Simulation summary

[GGA-PBEsol] trigonal TaBSn2 [No. 156]: volume = 20 Å³/atom
[DFT-LDA] orthorhombic PdPtSi [No. 38]: calculated band gap = 0.0 eV
[GGA-PBEsol] zinc-blende CrP: volume = 18 Å³/atom [experiment: CrP (Pnma): volume = 12.47 Å³/atom (diffraction)]
[GGA-PBEsol] BaZrPI [R3m], -2.4% biaxial strain in the (10-10) plane: strain normal to the (10-10) plane = 2.506 %
[PBE+D3(BJ)] trigonal PtSnSe4 [No. 164]: density of states within about 0.2 eV of the Fermi level = 0.167 states/eV per atom
[r2SCAN meta-GGA] cubic HfS2 [No. 227]: calculated band gap = 1.0 eV [experiment: HfS2 (P-3m1): band gap = 2.0 eV (indirect)]
[r2SCAN0] orthorhombic MnSe [No. 36]: calculated band gap = 4.6 eV [experiment: MnSe (NaCl type, Fm-3m): band gap = 2.5 eV]
[GGA-PBE] orthorhombic Zn2Mg2CaBa [No. 38], -1% biaxial strain in the (100) plane (remark: doubtful): energy relative to the unstrained cell = 1.081 meV/atom